First-principles data

compound & space group & case & theory & result & experimental value \\
\hline
monoclinic ordered Sc$_{0.25}$Ga$_{0.25}$Al$_{0.5}$N & Pm & biaxially strained by -1.6% in the (001) plane & PET-MAD-S 1.6 (machine-learned potential) & cell volume per atom 11.4 Å3/atom & - \\
α-Ag$_{3}$O$_{4}$V & - & - & DFT-r2SCAN & cell parameter a 10.08 Å; b-axis length 4.983 Å; c lattice constant 10.21 Å; density 6.301 g cm⁻³; ⟨d$_{NN}$⟩ 1.912 Å; angle β between the conventional lattice vectors a and c 115.7 ° & a = 10.176, b = 4.978, c = 10.214 Å (single crystal, 100 K, single-crystal X-ray diffraction, on the paper's own axes) \\